Simulation summary

cubic KBa$_4$B$_3$N$_6$ (Im$\bar{3}$m, #229)
functional: r2SCAN
formation energy per atom: -1.2 eV per atom

orthorhombic RbBCl$_3$ (Pnnm, #58)
functional: r2SCAN+rVV10 shifted to the HSE06 gap
photon energy hν at the 1 per micron onset of direct absorption: 6.35 eV
calculated energy difference ΔE (absorption onset minus band gap): 0.14 eV
photon energy hν at the 10 per micron onset of direct absorption: 6.53 eV
direct optical absorption coefficient α at λ = 589 nm: 0.00 per μm
ideal PCE at 0.5 μm absorber thickness (direct transitions only): 0.0 %

trigonal Cu$_2$ScAlO$_4$ (P$\bar{3}$m1, #164)
functional: r2SCAN
modulus of the scandium nuclear quadrupole coupling e²Qq/h: 7.12 MHz
highest ν$_{NQR}$(Sc): 1.53 MHz
EFG tensor eigenvalue V$_{zz}$ for Al: 1.69 ×10²¹ V/m²
η$_Q$(Al): 0.00
modulus of the aluminum nuclear quadrupole coupling e²Qq/h: 5.99 MHz
highest ν$_{NQR}$(Al): 1.80 MHz

tetragonal LaAg$_4$In$_8$ (I4/mmm, #139)
functional: r2SCAN
plasma frequency ω$_p$: 4.75 eV
square root of the mean-square Fermi velocity: 7.39 ×10⁵ m/s
electrical resistivity times electron MFP: 17.2 ×10⁻¹⁶ Ω m²
lowest plasma frequency ω$_p$: 4.49 eV
maximum plasma frequency: 5.25 eV
best-axis ρλ: 14.3 ×10⁻¹⁶ Ω m²

rhombohedral SnV$_3$Br$_8$ (R$\bar{3}$m, #166)
functional: r2SCAN+U+rVV10 shifted to the HSE06 gap
RI (long-wavelength limit): 2.07
ε$_{inf}$: 4.28
refractive index at 589 nm: 2.14
long-wavelength birefringence: 0.093
birefringence Δn at 589 nm: 0.107
Abbe coefficient: 18

RbAg2Br6 (C2/m)
functional: r2SCAN+rVV10
orbital-resolved DOS at E$_F$ for Ag 4d (eV⁻¹ per Ag atom): 0.40
orbital-resolved DOS at E$_F$ for Br 4p (eV⁻¹ per Br atom): 0.31

C8H12O2 (P-1)
functional: r2SCAN+rVV10
NN H–O separation: 1.01 angstrom
NN C–H separation: 1.09 angstrom
NN C–O separation: 1.23 angstrom

orthorhombic Sc$_3$Au$_9$Zn$_2$ (Immm, #71)
functional: r2SCAN
absorptive part of the interband relative permittivity at 0.5 eV: 121
absorptive part of the interband relative permittivity at 0.75 eV: 66
absorptive part of the interband relative permittivity at 1 eV: 40
absorptive part of the interband relative permittivity at 1.25 eV: 29
absorptive part of the interband relative permittivity at 1.5 eV: 21
absorptive part of the interband relative permittivity at 2 eV: 13

hexagonal WMo$_2$Se$_6$ (P$\bar{6}$m2, #187)
functional: r2SCAN+rVV10
m$_e$*: 0.66 m_e

ScMg2Zn3 (P4/mmm)
functional: r2SCAN
width of the hyperbolic frequency range: 0.00 eV
average interband ε₂ between 800 and 2500 nm: 51

trigonal AcPdSbH (P3m1, #156)
functional: r2SCAN
unscreened free-carrier plasma energy ħω_p: 3.89 eV
smallest principal Drude plasma energy ħω_p: 3.13 eV
lowest plasmon frequency: 1.91 eV
width of the transparent region above the plasmon frequency: 0.00 eV
total solar absorptance of an opaque surface: 55 %
light transmittance τ$_v$ of a 10 nm layer: 63 %

monoclinic SrYAgSe$_3$ (P2$_1$/m, #11)
functional: r2SCAN+rVV10
Ag 4d PDOS per atom integrated over occupied states: 9.8
band center ε_4d − E$_{VBM}$ of occupied Ag states: -4.06 eV
Y 4d PDOS per atom integrated over occupied states: 1.8
Se 4p PDOS per atom integrated over occupied states: 5.0
band center ε_4p − E$_{VBM}$ of occupied Se states: -2.38 eV

Rb2Pu(BO3)2 (R-3m)
functional: r2SCAN
Pu-projected spin moment magnitude from a calculation with spin-orbit coupling: 3.41 μB
total spin magnetic moment with spin-orbit coupling: 3.86 μB per formula unit

WPt3Zn2 (P4/mmm)
functional: r2SCAN
electronic density of states N(E$_F$) with SO coupling: 0.40 per eV per atom
cohesive energy per atom with spin-orbit coupling (SOC): 4.79 eV per atom

LaPt2Al4 (Pnma)
functional: r2SCAN
shear modulus G: 50.8 GPa
Young's modulus: 133 GPa
Poisson's coefficient ν: 0.31
crystallographic density D$_x$: 8.06 g/cm³
incompressibility K: 115 GPa
universal elastic anisotropy index: 0.10

monoclinic Cs$_3$La$_2$SmS$_6$ (C2/m, #12)
functional: r2SCAN+rVV10
m$_e$*: 0.56 m_e

hexagonal Ag$_2$AuV$_3$S$_6$ (P$\bar{6}$2m, #189)
functional: r2SCAN
electronic density of states N(E$_F$) with SO coupling: 0.06 per eV per atom

K2NaCrBr6 (P21/c)
functional: r2SCAN+U+rVV10
formation energy per atom: -1.6 eV per atom

orthorhombic Sc$_4$Mg$_2$Zr (Cmmm, #65)
functional: r2SCAN
largest sphere-integrated spin magnetic moment: 0.48 μB

beta-aluminum hydride
functional: r2SCAN
calculated lowest direct bandgap: 4.04 eV
experiment: AlH3 (R-3c): optical gap = 3.72 eV (powder, UV-vis diffuse reflectance absorption edge)

NaBi5Nb4O18 (Cm)
functional: r2SCAN
distance to the convex hull: 0.0 meV/atom
cohesive energy (E$_{coh}$): 5.40 eV per atom
crystallographic density D$_x$: 7.54 g/cm³
heat of formation with spin-orbit effects included: -2.125 eV per atom

trigonal Ca$_4$Pd$_2$Ag$_3$ (P$\bar{3}$m1, #164)
functional: r2SCAN
incompressibility: 48 GPa

BaCaCd2F8 (Pmmm)
functional: r2SCAN
distance to the convex hull: 59 meV/atom
cohesive energy (E$_{coh}$): 4.40 eV per atom
crystallographic density D$_x$: 5.22 g/cm³

rhombohedral Sr$_3$Mn$_2$O$_6$ (R$\bar{3}$c, #167)
functional: r2SCAN+U
N$_V$ (300 K): 4.7e+20 per cm³
spacing between the uppermost valence band and the next one of like spin: 0.00 eV
energy separation between the spin-up and spin-down valence-band maxima: 1.27 eV

orthorhombic iron germanide (Pnma, #62)
functional: r2SCAN
ρλ along the worst axis: 24.0 ×10⁻¹⁶ Ω m²
spin polarization P of the electric current: 82 %

orthorhombic IrPtZn$_6$ (Fmmm, #69)
functional: r2SCAN
V/N: 14 Å³ per atom

monoclinic AgHg$_2$Br$_5$ (Cm, #8)
functional: r2SCAN + SOC
valence-band spin-splitting energy: 7 meV
VB spin-splitting coefficient α: 0.11 eV Å
spin splitting Δ$_{CB}$: 0.00 meV

hexagonal SrInGe (P6$_3$/mmc, #194)
functional: r2SCAN
orbital-resolved DOS at E$_F$ for Sr 4d (eV⁻¹ per Sr atom): 0.31
orbital-resolved DOS at E$_F$ for In 5s (eV⁻¹ per In atom): 0.060
orbital-resolved DOS at E$_F$ for In 5p (eV⁻¹ per In atom): 0.21
orbital-resolved DOS at E$_F$ for Ge 4s (eV⁻¹ per Ge atom): 0.013
orbital-resolved DOS at E$_F$ for Ge 4p (eV⁻¹ per Ge atom): 0.15

triclinic vanadium tetrachloride (P$\bar{1}$, #2)
functional: r2SCAN+U+rVV10
C44: 5.4 GPa
C55: 5.6 GPa
C66: 5.8 GPa
C14: 1.1 GPa
C15: -0.4 GPa
C16: -0.3 GPa

Ca4PdAgAu2 (R-3m)
functional: r2SCAN
V/N: 23 Å³ per atom

monoclinic silver antimony sulfide (C2/c, #15)
functional: r2SCAN
pressure derivative of the band gap: -88.2 meV/GPa
calculated slope of E$_g$ versus the natural logarithm of volume: 2.05 eV
calculated direct band gap deformation potential ∂E$_g$,dir/∂ln V: 2.03 eV
incompressibility K: 23.2 GPa

monoclinic C$_{10}$H$_{10}$ClNO (P2$_1$, #4)
functional: r2SCAN+rVV10
EFG tensor eigenvalue V$_{zz}$ for O: 15.1 ×10²¹ V/m²
η$_Q$(O): 0.42
modulus of the oxygen nuclear quadrupole coupling e²Qq/h: 9.34 MHz
highest ν$_{NQR}$(O): 2.71 MHz
EFG tensor eigenvalue V$_{zz}$ for N: -2.74 ×10²¹ V/m²
η$_Q$(N): 0.50